Computed values

Crystal	Symmetry	System	Theory	Remark	Enthalpy of formation [eV/atom]	experiment
monoclinic Cs$_{2}$ZnSnTe$_{2}$Se$_{2}$	C2, monoclinic	-	GAM	-	-0.6	-
rhombohedral Nb$_{3}$Ru$_{4}$Ga	R$\bar{3}$m, rhombohedral	-	r²SCAN	-	-0.4	-
tetragonal calcium molybdenum oxide (CaMoO$_{4}$)	P4/nbm, tetragonal	-	GGA-PBEsol	-	-2.6	CaMoO4 (tetragonal, I41/a): formation enthalpy = -1546 kJ/mol (298 K)
hexagonal LaIrZn	P$\bar{6}$2m, hexagonal	-	HSE	doubtful: it includes the strain energy of another functional's geometry	-0.7	-
rhombohedral Mo$_{4}$CoGaSe$_{7}$S	R3m, rhombohedral	-	r²SCAN	-	-0.5	-
Ga5NPAs3	Imm2	-	WC	doubtful: it includes the strain energy of another functional's geometry	-0.3	-
monoclinic W$_{3}$Mo$_{2}$Ge$_{2}$Si$_{8}$	C2/m, monoclinic	-	HSE	doubtful: it includes the strain energy of another functional's geometry	-0.3	-
orthorhombic Al$_{2}$BAs$_{3}$	Imm2, orthorhombic	-	optPBE-vdW	-	-0.2	-
cubic Cs$_{2}$ThCl$_{6}$	Fm$\bar{3}$m, cubic	-	r²SCAN	-	-2.5	Cs2ThCl6 (P-3m1): formation enthalpy = -2128 kJ/mol, or -2.451 eV/atom (298 K, solution calorimetry in hydrochloric acid)
wurtzite zinc monoselenide	-	-	WC	doubtful: it includes the strain energy of another functional's geometry	-0.7	ZnSe (F-43m): formation enthalpy = -163.2 kJ/mol (298 K)
monoclinic Y$_{2}$Au$_{2}$SiGe	Cm, monoclinic	-	GGA-PBEsol	-	-0.9	-
rhombohedral Zr$_{3}$VTe$_{8}$	R$\bar{3}$m, rhombohedral	ultrathin sheet, 1L	r²SCAN+D3(BJ)	-	-0.8	-
AuTlBr4	C2/m	sheet, 1 layer	r²SCAN+rVV10	-	-0.6	-
monoclinic BaSbAs$_{2}$	C2/m, monoclinic	-	vdW-DF3-opt2	-	-0.7	-
La2Y4LiAg5	I4/mmm	-	BEEF-vdW	-	-0.2	-
triclinic NbSn$_{2}$PtTe$_{2}$Se$_{6}$	P$\bar{1}$, triclinic	-	SCAN	doubtful: it includes the strain energy of another functional's geometry	-0.4	-
SrZrAs2O8	C2/m	-	r²SCAN	-	-2.4	-
orthorhombic Mn$_{2}$Co$_{3}$PtNi$_{2}$	Cmmm, orthorhombic	-	r²SCAN	-	-0.2	-
orthorhombic Ni$_{3}$Ge$_{2}$	Pmma, orthorhombic	-	r²SCAN	-	-0.3	-
La4Co2SiGe3	Cm	-	PET-OMat-S (machine-learned potential)	-	-0.7	-
tetragonal Ti$_{4}$N$_{3}$	I4/mmm, tetragonal	-	N12	doubtful: it includes the strain energy of another functional's geometry	-1.5	-
monoclinic Pt$_{6}$Ni$_{5}$Al	C2/m, monoclinic	-	PET-OMat-S (machine-learned potential)	-	-0.3	-
tetragonal FePt$_{4}$Pd	P4/mmm, tetragonal	-	HSE	doubtful: it includes the strain energy of another functional's geometry	-0.3	-
monoclinic SrRhBi	P2$_{1}$/m, monoclinic	-	TM	doubtful: it includes the strain energy of another functional's geometry	-0.5	-
monoclinic Ga$_{2}$SSe$_{2}$	Cm, monoclinic	-	PET-OMat-S+D3(BJ) (machine-learned potential)	-	-0.6	-
orthorhombic ScNi$_{5}$Ga$_{7}$	Imm2, orthorhombic	-	SevenNet-0 (machine-learned potential)	-	-0.5	-
rhombohedral BaBi$_{2}$O$_{4}$	R$\bar{3}$m, rhombohedral	ultrathin sheet, 1L	GGA-PBEsol	doubtful: it includes the strain energy of another functional's geometry	-1.6	-
tetragonal Zr$_{2}$Ag$_{3}$	I4/mmm, tetragonal	-	r²SCAN	-	-0.1	-
TiPdAu2	Pmmn	-	r²SCAN	-	-0.5	-
Cu2PrSi2	I4/mmm, tetragonal	-	r²SCAN	-	-0.6	-
monoclinic Y$_{4}$N$_{2}$S$_{2}$Se	C2/m, monoclinic	-	AM05	doubtful: it includes the strain energy of another functional's geometry	-2.0	-
AuIn3	Pmmn	-	HSE	doubtful: it includes the strain energy of another functional's geometry	-0.1	-